tetragonal F6Mn4O (space group P4_2/nmc) / r2SCAN+U / shear modulus 40 GPa / Young's modulus 108 GPa
orthorhombic barium metaplumbate / r²SCAN / shear modulus 40 GPa / Young's modulus 109 GPa
MgHgO2 (space group R-3m) / r2SCAN+U / shear modulus 29 GPa / Young's modulus 81 GPa
CrSi2-type tantalum digermanide / r²SCAN / shear modulus 117 GPa / Young's modulus 284 GPa
orthorhombic perovskite praseodymium indate / r2SCAN+rVV10 / shear modulus 66 GPa / Young's modulus 175 GPa
MgAlBO4 (space group Pnma) / r2SCAN+rVV10 / shear modulus 124 GPa / Young's modulus 304 GPa
hexagonal AlB6Nb2 (space group P6/mmm) / r²SCAN / shear modulus 162 GPa / Young's modulus 400 GPa
cubic Ba2MgMoO6 (space group Fm-3m) / r²SCAN / shear modulus 82 GPa / Young's modulus 205 GPa
cubic Ga3N4Ti (space group Pm-3m) / r²SCAN / shear modulus 124.9 GPa / Young's modulus 318 GPa
hexagonal C2Ti3Zn (space group P6_3/mmc) / r²SCAN / shear modulus 102 GPa / Young's modulus 250 GPa
tetragonal magnesium gallium selenide (space group I-4) / r²SCAN / shear modulus 21 GPa / Young's modulus 53 GPa
monoclinic As4Ca3Fe3O16 (space group P2_1/c) / r2SCAN+U / shear modulus 33 GPa / Young's modulus 83 GPa
rhombohedral B3Ca3GaO9 (space group R-3) / r²SCAN / shear modulus 48 GPa / Young's modulus 124 GPa
cubic FeTeTi (space group F-43m) / r²SCAN / shear modulus 83 GPa / Young's modulus 212 GPa
trigonal BaTe2Tl2 (space group P-3m1) / r2SCAN+rVV10 / shear modulus 8 GPa / Young's modulus 22 GPa
inverse Heusler CoFe2Si / r²SCAN / shear modulus 111 GPa / Young's modulus 285 GPa
orthorhombic Al4CoGd (space group Cmcm) / r²SCAN / shear modulus 67 GPa / Young's modulus 163 GPa
MgSnO3 (space group R3c) / GGA-PBEsol / shear modulus 90 GPa / Young's modulus 228 GPa
monoclinic CoCu2O5Si (space group C2/m) / r2SCAN+U / shear modulus 47 GPa / Young's modulus 125 GPa
monoclinic Al6B4Cu2O17 (space group Cm) / r²SCAN / shear modulus 79 GPa / Young's modulus 199 GPa
trigonal F6Mg2Sn (space group P-31m) / r²SCAN / shear modulus 29 GPa / Young's modulus 77 GPa
orthorhombic BCa2ClN2 (space group Pnma) / r²SCAN / shear modulus 27.7 GPa / Young's modulus 73 GPa
Ti2Pd3 (space group Cmcm) / r²SCAN / shear modulus 41.9 GPa / Young's modulus 116 GPa
tetragonal InReZr2 (space group P4/mmm) / GGA-PBEsol / shear modulus 64 GPa / Young's modulus 167 GPa
CaY6S8 (space group Fm-3m) / r²SCAN / shear modulus 53 GPa / Young's modulus 131 GPa
orthorhombic Mg3MoN4 (space group Pmn2_1) / r²SCAN / shear modulus 60 GPa / Young's modulus 155 GPa
monoclinic Cl2INY2 (space group C2/m) / r2SCAN+rVV10 / shear modulus 15 GPa / Young's modulus 37 GPa
orthorhombic LiRb2Sb (space group Cmcm) / r2SCAN+rVV10 / shear modulus 7 GPa / Young's modulus 19 GPa
thortveitite (scandium disilicate) (space group C2/m) / r²SCAN / shear modulus 78 GPa / Young's modulus 204 GPa; vs observed: Young's modulus = 229 GPa (beta (type C), ceramic, 300 K, nanoindentation)
monoclinic holmium bromide (space group C2/m) / r2SCAN+rVV10 / shear modulus 6.9 GPa / Young's modulus 17.6 GPa
Gd4Ga2O9 (space group P21/c) / r²SCAN / shear modulus 61 GPa / Young's modulus 155 GPa
orthorhombic KRbS (space group Pnma) / r²SCAN / shear modulus 10 GPa / Young's modulus 26 GPa